Q: What does PBEsol+D3 give for Ga substituting for Cd (site 2 of 3) in MgCd3Te4 (Cm) (1 in 12) (remark: doubtful: the moment doesn't fit the electron count, so bands are partly filled on this k-mesh)?
A: The net spin moment of the cell is 0.613 μB and the largest spin moment on one atom is 0.146 μB.

When Au2Ba (P6/mmm) is measured, the volume is 27.44 Å³/atom (diffraction).
Task: estimate the r²SCAN result for Au$_{2}$Ba (I4$_{1}$/amd).
Answer: volume 29.1 Å³/atom

Task: estimate the DFT-LDA result for C substituting for N (site 3 of 3) in In4AlN5 (I-4m2) (1 in 25).
Answer: net spin moment of the cell 0.998 μB and largest spin moment on one atom 0.415 μB

Task: estimate the HSE06+D3(BJ) result for 6R-tantalum disulphide (R3m).
Answer: density of states within about 0.4 eV of the Fermi level 0.442 states/eV per atom